First-principles data

At the r2SCAN+rVV10 level, the GaSb₁₅Br₄₈(210) surface in Cm shows an E_surf of 0.15 J m⁻².

According to r2SCAN+U, Ba₁₆Co₁₅VO₄₈ in P1̄ has a volume per atom of 13.3 A^3/atom.

According to r2SCAN meta-GGA, CaLu₂Te₄ in P2/m has an incompressibility of 36 GPa.

At the r2SCAN meta-GGA level, the AuBiAs(100) surface in P2₁3 shows an E_ads(H) from r2SCAN of 0.022 eV, a r²SCAN adsorption energy of CO of -0.05 eV and a r2SCAN adsorption energy of H relative to that of CO of 0.07 eV.

At the HSE06 hybrid DFT level, Pt₇Sn(SO₄)₈ in P1̄ shows a calculated band gap with SOC of 3.20 eV, a density ρ of 5.02 g/cm^3 and a formation energy with respect to competing phases of 54 meV atom⁻¹.

At the r2SCAN (on a learned potential's structures, which DFT didn't relax again where its forces were small, with any size correction from that potential's own relaxations) level, In2Ge2O7 in Fd-3m shows a 3D migration barrier of interstitial H of 0.518 eV.

At the r2SCAN meta-GGA level, Mn₂Ru₃Al₄ in P3̄m1 shows a maximum local moment m_max of 3.42 μB, a saturation magnetisation μ_0M_s of 0.00 T, a magnitude of the spin polarisation of the Fermi-level density of states of 0.00 % and an energy gain of the FM state over the most stable alternative spin configuration of -195 meV per magnetic atom.

According to r2SCANh, HoBi3Si6O18 in P3 (no spin) has a ΔH_f of -2.68 eV per atom.

At the r2SCAN meta-GGA level, Zr3WN6 in Ibca shows a net magnetic moment μ of 0.00 μB per atom.

At the RPBE level, Cu₅Sn₂Te₇ in C2 (remark: on (20−1)) shows a double-layer capacitance (RPBE) of 14.3 μF/cm² and a potential of zero charge (RPBE) of 0.05 V.

According to r2SCAN meta-GGA, Ga₈Sn in I4/mmm has a ΔH_f of 0.17 eV per atom.

At the r2SCAN meta-GGA level, LiSr₂Ge₂ in P4/mbm (remark: the magnetic order is undecided) shows a net magnetic moment μ of 0.05 μB per atom.

At the HSE06 hybrid DFT level, HgCdTeS in R3m (carriers: electrons) shows a HSE06 conduction-band effective mass in the light-mass direction neglecting spin–orbit interaction of 0.06 m₀, a HSE06 electron effective mass along the heaviest direction without SOC of 0.11 m₀, an assured DOS mass m_d* for electrons from non-SOC HSE06 of 0.07 m₀, an n-type Fermi surface complexity factor N_v*K* (HSE06 without SOC) of 0.90, an assured Fermi surface complexity factor for electrons from HSE06 without spin-orbit coupling of 0.90 and a smallest same-k energy spacing of the first and second conduction bands near the band edge in HSE06 without spin-orbit interaction of 1.86 eV.

At the r2SCAN meta-GGA level, Ti16Cu32H in Fmm2 (no spin) shows a volume per atom of 12.8 A^3/atom.

At the HSE06 hybrid DFT level, K2NiF4-type Ba₂SnO₄ shows a HSE06 Fermi surface complexity factor for electrons of 1, a minimum eigenvalue of the electron effective mass tensor at the HSE06 level of 0.38 m₀, a maximum eigenvalue of the electron effective mass tensor at the HSE06 level of 0.40 m₀, a HSE06 minimum direct CB1–CB2 splitting near the CBM of 1.28 eV, an assured N_v*K* for electrons (HSE06) of 1 and an assured DOS mass m_d* for electrons from HSE06 of 0.38 m₀.

According to r2SCAN meta-GGA, alpha-MnAs in P6₃/mmc has an incompressibility of 69 GPa. As measured, it has a bulk modulus of 28.8 GPa (single crystal, Reuss value from compliances measured by Dörfler and Bärner).